DFT results

[r2SCAN] tetragonal IrBaK2O4 (I-4m2), +2% biaxial strain in the (001) plane, other dimensions held: magnetic moment = 0.00 μB/atom
[LDA] tetragonal Fe4USi4 (I4/m) (remark: not the ground state): magnetic moment = 0.20 μB/atom
[r2SCAN] NbTa3Co7Cu (P3m1), +4.5% shear strain between [1-100] and [0001]: magnetic moment = 0.81 μB/atom
[r2SCAN] rhombohedral VBiCl6 (R-3), -1% uniaxial strain along [0001]: magnetic moment = 0.25 μB/atom
[WC] ZrMn6Ge6 (P6/mmm), spins parallel: magnetic moment = 0.93 μB/atom
[PBEsol] NiCr2S4 (Fd-3m) (remark: doubtful): magnetic moment = 0.60 μB/atom
[LDA] Co6PdNi (Pmm2): magnetic moment = 1.32 μB/atom
[r2SCAN] tetragonal MoCo6Nb (P4/mmm): magnetic moment = 0.67 μB/atom
[r2SCAN] tetragonal NiAu6Nb (P4/mmm) (remark: doubtful: two programs disagree under PBEsol): magnetic moment = 0.00 μB/atom
[MVS] monoclinic GdO2 (C2/m): magnetic moment = 2.33 μB/atom
[r²SCAN+SOC] tetragonal CrCs2ClBr5 (I4mm), spins alternating (110) planes: magnetic moment = 0.00 μB/atom
[r2SCAN] monoclinic Fe5Ge2 (C2/m), spins ferromagnetic: magnetic moment = 1.86 μB/atom
[PBEsol] trigonal Al5Co (P-3m1): magnetic moment = 0.09 μB/atom
[r²SCAN+rVV10] tetragonal Mn4YBaP4 (P4/mmm), at 3 GPa: magnetic moment = 0.79 μB/atom
[optPBE-vdW] ZrVSe4 (P2/m): magnetic moment = 0.18 μB/atom
[r2SCAN] monoclinic VMn2O5 (C2/c): magnetic moment = 1.12 μB/atom
[r2SCAN] L10 NiFe (P4/mmm): magnetic moment = 1.76 μB/atom; vs expt.: Fe0.5Ni0.5 (alloy, Fm-3m): saturation moment per atom 1.65 μB (magnetisation)
[r2SCAN] Co2PdPt4 (I4mm): magnetic moment = 0.82 μB/atom
[HSE12s] orthorhombic CrSr2O3H (Immm) (remark: not the ground state): magnetic moment = 0.43 μB/atom
[PBEsol] NaCrHfTe4 (Cm), spins ferromagnetic: magnetic moment = 0.43 μB/atom
[r2SCAN] orthorhombic MnLiAsO (Pmma): magnetic moment = 0.00 μB/atom
[PBEsol] monoclinic Co2Ag2TeO6 (C2/m): magnetic moment = 0.55 μB/atom
[optPBE-vdW] Ti2FeIr2CuGa2 (P-4m2), P-4m2 order with 67% unlike pairs: magnetic moment = 0.12 μB/atom
[PBEsol] FeZn12 (Im-3): magnetic moment = 0.13 μB/atom